DFT results

r²SCAN gives NiIr₂ [#62] a mean atomic volume of 13.2 Å^3/atom.

r²SCAN gives TiVC₂ [#166] a mean atomic volume of 9.5 Å^3/atom.

r²SCAN predicts that chalcopyrite MgGeP₂ has a mean atomic volume of 22.0 Å^3/atom.

r²SCAN+rVV10 predicts that KSbSeS [#9] has a mean atomic volume of 31.2 Å^3/atom.

In the lab, LiAg (Pm-3m) shows a volume of 15.90 Å³/atom (diffraction). r²SCAN predicts that CsCl-type LiAg [#221] has a mean atomic volume of 15.5 Å^3/atom.

r²SCAN predicts that CeBiNTe₂ [#129] has a mean atomic volume of 28.6 Å^3/atom.

HSE06 predicts that Pt₃GeO₈ [#10] has a mean atomic volume of 10.3 Å^3/atom.

r²SCAN predicts that Ir2CoGa [I4/mmm] (no spin) has a mean atomic volume of 13.1 Å^3/atom.

r²SCAN predicts that ScZr2 [Cmcm] has a mean atomic volume of 23.7 Å^3/atom.

PBEsol gives Co₃IrGa₄ [#229] a mean atomic volume of 12.2 Å^3/atom.

r²SCAN predicts that Ba₂C₁₂HF [#187] has a mean atomic volume of 11.4 Å^3/atom.

r²SCAN predicts that YPd₂B₂C [#139] has a mean atomic volume of 12.7 Å^3/atom.

r²SCAN predicts that Ba₃RuOH₆ [#127] has a mean atomic volume of 14.4 Å^3/atom.

r²SCAN gives Mn2Ge [Pnma] a mean atomic volume of 15.0 Å^3/atom.

HSE06 predicts that K₁₀Zn₄Ge₄Se₃S₁₄ [#44] has a mean atomic volume of 27.9 Å^3/atom.

optB86b-vdW gives Hf₂Ru₃Sb₂ [#160] a mean atomic volume of 18.1 Å^3/atom.